At the PET-OMat-S (machine-learned potential) level, tetragonal Al6Cu2RuFe3 in No. 107 shows a bulk modulus B0 of 152 GPa.
When PtCu3 (Pm-3m) is measured, the formation enthalpy is -43.2 kJ/mol, or -0.112 eV per atom. At the HSE level, PtCu3 in Cmmm (remark: doubtful: it includes the strain energy of another functional's geometry) shows an E_form of -0.17 eV atom⁻¹.